Simulation summary

DFT (r2SCAN) run on Li₃Ni₃In₂ (Pn3̄m) finished: volume per atom = 14 Å³ per atom
DFT (r2SCAN) run on V2H (C2/m) finished: volume per atom = 9 Å³ per atom
r2SCAN+rVV10 run on GaTeBr (P3̄m1) finished: volume per atom = 32 Å³ per atom
r2SCANh run on Na₂CuAs (Cmcm) finished: volume per atom = 21 Å³ per atom
HSEsol run on CsTlTiO₃ (Cmcm) finished: volume per atom = 20 Å³ per atom
DFT (r2SCAN) run on Ba₃CdNb₂O₉ (P3̄m1) finished: volume per atom = 15 Å³ per atom
DFT (r2SCAN) run on Na₂BeSnS₄ (I4̄) finished: volume per atom = 22 Å³ per atom
r2SCAN+rVV10 run on Pd₂OCl₂ (I4₁/amd) finished: volume per atom = 20 Å³ per atom
r2SCAN+U run on SrFe₂(SeO₃)₄ (P2/m) finished: volume per atom = 15 Å³ per atom
DFT-PBEsol run on CoSe (P4/nmm) finished: volume per atom = 17 Å³ per atom; vs expt.: CoSe (P63/mmc): volume 15.12 Å³/atom (diffraction)
DFT (r2SCAN) run on RbAgF2 (I4/mcm) finished: volume per atom = 19 Å³ per atom
DFT (r2SCAN) run on Ba₂NiTaO₆ (R3̄m) finished: volume per atom = 14 Å³ per atom
DFT (r2SCAN) run on NaCu₄Se₃ (R3̄m) finished: volume per atom = 18 Å³ per atom
PBE0 run on tetragonal YOF (P4/nmm) finished: volume per atom = 13 Å³ per atom; vs expt.: YOF (R-3m): volume 13.10 Å³/atom (diffraction)
DFT (r2SCAN) run on La₃Ag₃Sb₄ (I4̄3d) finished: volume per atom = 27 Å³ per atom
DFT-PBE run on MgTaB4 (P6/mmm) finished: volume per atom = 9 Å³ per atom
DFT (r2SCAN) run on MgNiS₄ (P2₁/c) finished: volume per atom = 17 Å³ per atom
hybrid DFT (HSE06) run on LaLuO₃ (C2/m) finished: volume per atom = 14 Å³ per atom
r2SCAN+rVV10 run on PbBiO2Cl (Cmmm) finished: volume per atom = 19 Å³ per atom; vs expt.: PbBiO2Cl (Cmcm): volume 19.49 Å³/atom (diffraction)
DFT (r2SCAN) run on Mn2CoAl (F-43m) finished: volume per atom = 12 Å³ per atom
r2SCAN+U run on La₄Mn₂PdRhO₁₂ (P1̄) finished: volume per atom = 12 Å³ per atom
DFT (r2SCAN) run on Hf₄Nb₂N₅ (R3̄m) finished: volume per atom = 12 Å³ per atom
DFT-PBE run on high-temperature LaBO₃ finished: volume per atom = 13 Å³ per atom; vs expt.: volume 12.86 Å³/atom (diffraction)
PBE0 run on PbSbF₅ (Cm) finished: volume per atom = 17 Å³ per atom